When C₁₆H₁₀ZnN₄S₄ (C2) is calculated with r2SCAN+D3(BJ) (remark: doubtful), the electron effective mass is 3.11 m0.
When a two-dimensional (2D) nanosheet of ReMoTe₄ is calculated with WC, the theoretical band gap is 0.00 eV.
When ferrous tungstate (P-1) is calculated with DFT-HSE06, the magnetic moment per atom is 0.67 μB/atom.
When Sr₄Rh₃P (Pmm2) is calculated with PET-OMat-S (machine-learned potential) (remark: without LO-TO splitting), the highest phonon wavenumber at q = 0 (without LO–TO splitting) is 307 1/cm.
We ran DFT-r2SCAN on Cu₄Zn₃ (Immm) (external pressure of 2.5 GPa) and found that its cell parameter a is 2.636 Å, its lattice constant b is 3.494 Å, its c is 18.36 Å, its density ρ is 8.841 g/cm^3, its mean nearest-neighbour distance is 2.541 Å and its shortest Zn nearest-neighbour distance is 2.530 Å.
When strontium metaniobate (P-31m) (-2.4% biaxial (0001) strain at constant perpendicular cell length) is calculated with mBJ (remark: doubtful), the electron effective mass is 1.91 m0.
When SrFe₂O₆ (P6₃/mcm) (same cell size and shape as SrRu₂O₆) is calculated with DFT-r2SCAN, the G_VRH is 39.83 GPa, the VRH-averaged elastic modulus E is 99.05 GPa, the stiffness matrix element C11 is 149.4 GPa, the stiffness matrix element C12 is 40.14 GPa, the stiffness matrix element C13 is 31.63 GPa and the stiffness matrix element C33 is 91.44 GPa.
We ran DFT-PBEsol on D022 VPt₃ (I4/mmm) (AFM, alternating (101) planes) and found that its magnetic moment per atom is 0.00 μB/atom. In the lab, VPt3 (I4/mmm) shows a saturation moment per atom of 0.025 μB (4.2 K, high-field magnetization to 150 kOe).
When Sc₂LiGa₂ (P4/mbm) is calculated with HISS, the mean atomic volume is 19.3 Å³/atom.
We ran PET-OMAD-S (machine-learned potential) on Mg2Zn2STe3 (R3m) and found that its mean atomic volume is 28.0 Å³/atom.
When NbW2Pt2Al4 (C222) (at 8 GPa) is calculated with optB86b-vdW (remark: doubtful: the average over energy may be far from the value at the Fermi level itself, and can even change the other way), the average DOS within approximately ±0.2 eV of the Fermi level is 0.676 states/eV per atom.
We ran MEAM (force field) on MnFe₇ (I4/mmm) (remark: without LO-TO splitting) and found that its highest phonon wavenumber at q = 0 (without LO–TO splitting) is 281 1/cm.
We ran DFT-r2SCAN on Pb3VN3 (Cmcm) and found that its mean atomic volume is 19.1 Å³/atom.
When Co₄Ga (I4/m) ((001) biaxial strain, ε = -3.6%) is calculated with DFT-PBEsol, the cell parameter a is 5.347 Å, the c is 3.677 Å, the density ρ is 9.652 g/cm^3, the mean nearest-neighbour distance is 2.353 Å, the shortest Ga nearest-neighbour distance is 2.419 Å and the longest center-to-vertex distance in the Ga coordination polyhedron is 2.498 Å.
When HfZr₅Se₆ (P-62m) is calculated with HISS+SOC, the mean atomic volume is 22.2 Å³/atom.
We ran r2SCAN+rVV10 on Hf₂MnSe₃S₃ (Cm) (same cell size and shape as Ti₂MnSe₃S₃) and found that its magnetic moment per atom is 0.34 μB/atom.
We ran DFT-r2SCAN on Nb₄Cu₃Rh (Pmmm) and found that its average DOS within approximately ±0.2 eV of the Fermi level is 0.750 states/eV per atom.
We ran DFT-PBEsol on ScPb2NbO6 (P4/mmm) and found that its mean atomic volume is 13.3 Å³/atom.
We ran DFT-r2SCAN on Al₂SSe₂ (I4₁md) (ε_[110] = -2.4%, uniaxial) and found that its mean atomic volume is 27.2 Å³/atom.
When K2FeF5 (P4/mmm) is calculated with DFT-PBEsol, the magnetic moment per atom is 0.00 μB/atom.
We ran B1WC on Sr₂CrTaO₆ (P4/mbm) (FM ordering) and found that its theoretical band gap is 1.52 eV.
We ran vdW-DF2 on Ta₂Nb₂SiC₂ (R3m) ((0001) biaxial strain, ε = +2.4%) and found that its average DOS within approximately ±0.2 eV of the Fermi level is 0.526 states/eV per atom.
When cubic perovskite potassium metaniobate (under uniaxial strain of +3% in the [001] direction, other dimensions fixed) is calculated with rSCAN, the theoretical band gap is 1.84 eV.
We ran r2SCAN+SOC on Ca₂ZrPt₇P₃ (I-4m2) and found that its mean atomic volume is 17.2 Å³/atom.